Computed values

- BaYAgTe3 (Cmcm): r²SCAN+rVV10 energy of formation -1.5 eV per atom
- MoRe2V (No. 225), treated as non-magnetic: r2SCAN shear modulus 148 GPa, Young's modulus 383 GPa
- rhombohedral EuFO: the Hubbard-I limit (on PBEsol, with multiplets scaled to measurement) charge-transfer energy from the filled bands to the 4f shell 3.8 eV, valence of the lanthanide in the Hubbard-I limit 3
- Mg3(BO3)F3 (P63/m): HSE06 calculated least direct gap 7.61 eV
- Ba2Nb2O9Sr2 (No. 164): r²SCANh calculated band gap 4.3 eV
- CsO2Ti (No. 1): HSE06 net moment 0.0 μB per atom
- AgCu4LuS4 (No. 13): r2SCAN electronic permittivity by r2SCAN 9.54
- Mg(NO3)2·2H2O (No. 14): r²SCAN+rVV10 volume 9 Å³ per atom
- Ni3TeO6-type Mn2O6SbSc: r2SCAN largest atomic moment 4.11 μB, magnetisation 0.00 T, lead of parallel spins over the best other order -31 meV per magnetic atom [experimental value: ordered moment = 4.62 μB (for Mn, 4 K, neutron powder diffraction)]
- Na2MnTeO6 (P-31c): r2SCAN calculated least direct gap 2.72 eV
- Ba10O (P-4): r2SCAN largest atomic moment 0.06 μB, magnetisation 0.03 T, size of the spin polarisation at Fermi level 33 %
- HoNiSi (No. 62): PBE volume 17 Å³ per atom